Calculated properties

Nb4WCN4 [P-6m2]; r2SCAN; cell volume per atom: 10.8 A^3/atom
Ti2IrSi2 [Immm]; PET-OMat-S (machine-learned potential); cell volume per atom: 14.9 A^3/atom
Ta2Fe2Ir3Rh [Fmmm]; HSE06; computed VBM–CBM gap: 0.00 eV
BaMgCu2 [R3m]; HSE06; average DOS within approximately ±0.2 eV of the Fermi level: 0.500 states/eV per atom; Fermi velocity averaged over the Fermi surface: 5.496 10⁵ m/s; Hill shear modulus: 11.85 GPa; Young's modulus (Voigt–Reuss–Hill average): 31.65 GPa; stiffness matrix element C11: 61.17 GPa; stiffness matrix element C12: 28.02 GPa
MgMoN2 [P63/mmc]; PBEsol; bulk modulus B_0: 263 GPa
TiV4W [F-43m], +2% (001) biaxial strain; r2SCAN; lowest zone-centre optic mode frequency (negative when imaginary): 139.7 1/cm
In4GaP5 [I-4], -3% uniaxial strain along [100]; optB86b-vdW; computed VBM–CBM gap: 0.62 eV [experiment: unstrained Ga0.2In0.8P (alloy, F-43m): band gap 1.54 eV (single crystal, 300 K, direct, absorption)]
W2B [I4/mcm], -1.5% biaxial strain in the (110) plane; PBEsol; average DOS within approximately ±0.2 eV of the Fermi level: 0.565 states/eV per atom; strain energy: 11.13 meV per atom; mean in-plane stress σ_∥ (positive = tensile): -10.31 GPa
Fr3CsAt4 [Im-3m]; PBEsol; E_form: -1.47 eV atom⁻¹
ordered In0.5Ga0.5Te [Cm]; rev-vdW-DF2; density: 6.060 g cm⁻³; average nearest-neighbour interatomic distance: 2.719 Å; unit cell dimension a: 11.75 Å; b: 4.323 Å; unit cell dimension c: 5.000 Å; angle between the a and c axes of the conventional cell: 108.4 deg
CaAl3Ge [Cm]; PET-OMat-S (machine-learned potential) (remark: doubtful); E_form: -0.24 eV atom⁻¹
Sr2LuBiO6 [C2/m]; MS0 (remark: doubtful); hole conductivity effective mass (directional harmonic mean): 1.241 m₀
Co4Rh [I4/m]; r2SCAN; average DOS within approximately ±0.4 eV of the Fermi level: 0.823 states/eV per atom; DOS spin polarization near E_F: -64.39 %; max. Γ phonon freq. (computed cell): 251.1 1/cm; maximum atom-resolved spin moment: 2.022 μB
Ca4PbTe5 [I4/mmm], at 0.5 GPa; PBEsol; lowest zone-centre optic mode frequency (negative when imaginary): 26.76 1/cm
tetragonal platinum(II) sulfide, uniaxially strained by -1.5% along [100]; PBEsol; computed VBM–CBM gap: 0.45 eV [experiment: unstrained PtS (tetragonal, B17, P42/mmc): optical gap 0.8 eV (polycrystal)]
Cu2CdSiO3Se [Cm]; PBEsol; computed VBM–CBM gap: 0.00 eV
WIr [Cmmm]; PBEsol; cell volume per atom: 14.9 A^3/atom [experiment: WIr (Pmma): volume 14.78 Å³/atom (diffraction)]
IrPd [P4/mmm]; N12; average DOS within approximately ±0.2 eV of the Fermi level: 1.254 states/eV per atom; Fermi velocity averaged over the Fermi surface: 3.950 10⁵ m/s; Hill shear modulus: 118.8 GPa; Young's modulus (Voigt–Reuss–Hill average): 310.6 GPa; stiffness matrix element C11: 440.7 GPa; stiffness matrix element C12: 165.1 GPa
vacancy-ordered double perovskite rubidium hexabromopalladate; WC; cell volume per atom: 30.7 A^3/atom [experiment: volume 27.94 Å³/atom (diffraction)]
ZrPd2Zn [I4/mmm]; r²SCAN+SOC; average DOS within approximately ±0.2 eV of the Fermi level: 0.669 states/eV per atom; Fermi velocity averaged over the Fermi surface: 1.735 10⁵ m/s
Ru3CuAl4 [P4/mmm]; LDA (VWN); computed VBM–CBM gap: 0.00 eV
FrPtCl6 [R-3m]; PBEsol; density: 4.445 g cm⁻³; average nearest-neighbour interatomic distance: 2.489 Å; unit cell dimension a: 6.793 Å; unit cell dimension c: 17.69 Å; average nearest-neighbor distance for chlorine atoms: 2.307 Å
indium niobate (InNbO4) [Pnc2], (001) biaxial strain, ε_∥ = +2.4%, ε_⊥ = 0; r²SCAN+D3(BJ); ε_s: 20.8
Ge3Sn2S3Se2 [R3m], at 2 GPa; revPBE0 (remark: doubtful: it relaxed to a cell whose proportions differ from the given one's by over 8%); cell volume per atom: 23.3 A^3/atom
Au3Ga3SSe5 [Cm], at the lattice parameters of In3Ga3SSe5; r2SCAN; average DOS within approximately ±0.4 eV of the Fermi level: 0.293 states/eV per atom
NbTi2AlB [P4/mmm], at the lattice parameters of HfTi2AlB; HSEsol; lowest zone-centre optic mode frequency (negative when imaginary): 154.6 1/cm
silver zinc tin sulfide (Ag2ZnSnS4) [I-4]; PET-OMAD-S (machine-learned potential) (remark: without LO-TO splitting); highest-frequency Γ mode without LO–TO splitting: 332 1/cm
MoTaV2Ge2 [P4mm]; PET-OMAD-S (machine-learned potential); lowest zone-centre optic mode frequency (negative when imaginary): 88.54 1/cm
Y4S [R-3m]; PBEsol (remark: without LO-TO splitting); highest-frequency Γ mode without LO–TO splitting: 318 1/cm
o-MAX TiMo2AlC2; r2SCAN; bulk resistivity at room temperature: 54.7 micro-ohm cm
PbHgSn2Se4 [Pmmm]; MACE-MPA-0 (machine-learned potential) (remark: without LO-TO splitting); highest-frequency Γ mode without LO–TO splitting: 132 1/cm
Ba2AsTaO6 [Fm-3m]; PBEsol; cell volume per atom: 14.0 A^3/atom